Simulation summary

## CaF2 (Fm-3m)
LAK results
bulk elastic modulus: 94 GPa
experiment: bulk modulus 84 GPa

## rubidium tetrachlorocuprate(II) (Rb2CuCl4) (No. 64)
r2SCAN+rVV10, Reuss's bound at 300 K results
bulk elastic modulus: 17 GPa

## YbTe (Fm-3m)
r2SCAN0 results
bulk elastic modulus: 41 GPa
experiment: bulk modulus 46 GPa (powder, high-pressure X-ray diffraction)

## CoP (Pnma)
OFR2 results
bulk elastic modulus: 203 GPa

## alpha-PbAlO(BO3)
HSEsol, Reuss's bound, as under hydrostatic pressure results
bulk elastic modulus: 80 GPa

## BaFeSi4O10 (No. 130)
r2SCANh results
bulk elastic modulus: 92 GPa
experiment: bulk modulus 62 GPa (gillespite I (tetragonal), single crystal, isothermal, static compression)

## fcc aluminium
PBEsol, Reuss's bound at 300 K, on the crystal relaxed again in that results
bulk elastic modulus: 75 GPa
experiment: bulk modulus 70 GPa

## gadolinium orthoaluminate perovskite (No. 62)
LAK results
bulk elastic modulus: 200 GPa
experiment: bulk modulus 191 GPa (orthorhombic perovskite, single crystal, single-crystal XRD)

## zinc-blende InP (F-43m)
rVV10 results
bulk elastic modulus: 59 GPa
experiment: bulk modulus 71 GPa (from measured elastic constants)

## rock salt europium monoselenide
r2SCAN0 results
bulk elastic modulus: 46 GPa
experiment: bulk modulus 52 GPa (high-pressure compression)

## Hf2SnC MAX phase (P63/mmc)
vdW-DF-cx results
bulk elastic modulus: 151 GPa
experiment: bulk modulus 169 GPa (MAX phase)

## magnesium chromite (MgCr2O4) (No. 63)
LAK results
bulk elastic modulus: 198 GPa
experiment: bulk modulus 185.4 GPa (with its pressure derivative fixed at 4, by x-ray diffraction under pressure)

## half-Heusler TiNiSn (F-43m)
LDA results
bulk elastic modulus: 150 GPa
experiment: bulk modulus 124.9 GPa

## rutile germanium(IV) oxide (No. 136)
HSE06, Reuss's bound, as under hydrostatic pressure results
bulk elastic modulus: 245 GPa
experiment: bulk modulus 265 GPa (rutile, single crystal, isothermal, K' assumed 4, diamond anvil cell XRD)

## B1 baria
r²SCAN results
bulk elastic modulus: 76 GPa
experiment: bulk modulus 68.5 GPa

## cadmium silicon diphosphide (CdSiP2) (No. 122)
PBEsol, Reuss's bound at 300 K, on the crystal relaxed again in that results
bulk elastic modulus: 81 GPa
experiment: bulk modulus 97 GPa (chalcopyrite)